Simulation summary

| Formula | Space group | System | Theory | Remark | Electron affinity [eV] | measured |
|---|---|---|---|---|---|---|
| (100) orthorhombic Al₂InSb₃ surface | #44 | 6.7 Å thick | PBEsol+D3(BJ) | - | 4.57 | - |
| (110) AsGa surface | - | 10.2 Å thick | optB88-vdW | - | 4.27 | electron affinity = 4.05 eV (single crystal, (110) face, cleaved surface) |
| (010) monoclinic O₇Sc₂SiTi surface | #8 | 8.8 Å thick | RPBE | - | 2.28 | - |
| (001) monoclinic ordered Sn₀.₅Si₀.₅O₂ surface | #4 | 9.4 Å thick | PBEsol | - | 5.71 | - |
| 2H-S₂W | - | sheet, 2-layer-thick film | rev-vdW-DF2 | - | 4.14 | S2W (R3m): electron affinity = 3.62 eV (film, 1 layer, inverse photoemission with UPS) |
| Hg4ZnTe5 | R3m | (11-20) surface, 4.5 Å film | r2SCAN | - | 3.60 | - |
| (112̄0) trigonal ordered Mg₀.₂₅Zn₀.₇₅S₀.₅Se₀.₅ surface | #156 | 10.0 Å thick | PBEsol+D3(BJ) | - | 3.60 | - |
| (110) tetragonal ordered Sr₀.₅Ca₀.₅Te surface | #123 | 19.4 Å thick | PBEsol | - | 2.95 | - |
| (112̄0) trigonal BInPSb surface | #156 | 5.9 Å thick | PBE+D3 | - | 4.43 | - |
| NbP | I41md | (110) surface, 8.2 Å film | rSCAN | - | 3.96 | - |
| beta-Zn2V2O7 | C2/m | (110) surface, 5.0 Å film | r2SCAN | - | 5.20 | - |
| orthorhombic ordered W₀.₅Mo₀.₅Se₂ | #59 | sheet, layer number N = 1 | r²SCAN+D3(BJ) | - | 3.83 | - |
| Si3GeSn2 | Imm2 | (100) surface, 4.1 Å film, hydrogen-capped | HSE06 | - | 3.10 | - |
| Ga3AlAs4 | R3m | (11-20) surface, 6.0 Å film | PBEsol | - | 4.94 | - |
| (112̄0) rhombohedral GdSb₂Y surface | #166 | 4.4 Å thick | PBE | - | 3.77 | - |
| (110) chalcopyrite GeP₂Zn surface | #122 | 5.8 Å thick | PBE | - | 5.07 | GeP2Zn (I-42d): electron affinity = 3.58 eV |
| (112̄0) trigonal As₂BeGe surface | #156 | 7.6 Å thick | PBE | - | 4.49 | - |
| Sr2GaTaO6 | I4/m | (100) surface, 11.1 Å film | PBEsol | - | 2.64 | - |
| (112̄0) trigonal ordered Mg₀.₅Zn₀.₅Se surface | #156 | 8.3 Å thick | PBE+D3(BJ) | - | 3.73 | - |
| (100) rutile GeO₂ surface | #136 | 13.3 Å thick | LDA | - | 6.70 | - |
| (112̄0) 2H-Ge surface | - | H-terminated 6.0 Å slab | PBE+rVV10L | - | 3.06 | - |
| Ge2BiSb3Te8 | Pm | sheet, 1 layer | rev-vdW-DF2 | doubtful | 4.98 | - |
| CdTe | - | (110) film, around 9 angstroms thick, outermost tellurium swapped out for selenium | PBE | - | 4.37 | - |
| (110) anatase O₂Ti surface | #141 | 5.3 Å thick | PBEsol | - | 4.42 | O2Ti (anatase, I41/amd): electron affinity = 4.1 eV (conduction band minimum relative to vacuum) |
| ordered Zr₀.₇₅Hf₀.₂₅Se₂ | - | sheet | r2SCAN | doubtful | 4.94 | - |
| monoclinic MoS₃Se₃W₂ | #8 | sheet, 2-layer-thick film | rev-vdW-DF2 | doubtful | 4.35 | - |
| (0001) A-type O₃Sc₂ surface | - | 22.2 Å thick | PBE | - | 3.18 | - |
| ordered W₀.₅Mo₀.₅O₂ | - | sheet | TPSS | - | 5.39 | - |
| cuprite (Cu₂O) | - | (111) slab, 7.2 Å thick | r2SCAN | - | 4.13 | Cu2O (cuprite, Pn-3m): electron affinity = 3.1 eV (300 K, approximate) |
| (0001) hexagonal ordered Si₀.₅Ge₀.₅ surface | #187 | H-terminated 19.4 Å slab | SCAN | - | 3.72 | - |
| ordered W₀.₅Mo₀.₅Te₀.₅Se₁.₅ | - | sheet | rev-vdW-DF2 | doubtful | 3.71 | - |
| (112̄0) trigonal ordered In₀.₅Ga₀.₅As₀.₅Sb₀.₅ surface | #156 | 8.6 Å thick | PBEsol | - | 3.91 | - |